formula  space group  method  result  experiment
Ni3Sn-type Mg$_{0.75}$Cd$_{0.25}$  -  rVV10  cell volume per atom 21.8 Å³/atom  -
platinum diarsenide (PtAs$_2$)  Pa$\bar{3}$  HSE06, corrected for spin-orbit coupling  formation enthalpy -0.65 eV per atom  formation enthalpy -175.7 kJ/mol (powder, 298 K, torsion effusion decomposition pressures)
sodium manganese trifluoride (NaMnF$_3$)  Pnma  DFT (LDA)  aggregate shear modulus 27.6 GPa; isotropic modulus of elasticity E 73.8 GPa; ν$_{iso}$ 0.338; elastic constant C$_{11}$ 136 GPa; elastic constant C$_{12}$ 54.3 GPa; elastic constant C$_{13}$ 65.9 GPa  -
YbB6  Pm-3m  optB88-vdW  cell volume per atom 10.0 Å³/atom  -
chromium(II) orthosilicate (Cr$_2$SiO$_4$)  Fddd  rVV10  μ$_{spin}$(Cr) 2.58 μ_B  -
Pt  Fm-3m  vdW-DF3-opt2  net magnetic moment μ 0.00 μ_B/atom  -
chalcopyrite copper aluminum ditelluride  -  DFT (LDA)  length of lattice vector a 5.936 Å; c 11.839 Å  a = 5.976, c = 11.8 Å (chalcopyrite, 298 K)
3R-cuprous ferrite  -  BLYP  μ$_{spin}$(Fe) 3.59 μ_B  ordered moment 4.4 μB (delafosite, for Fe)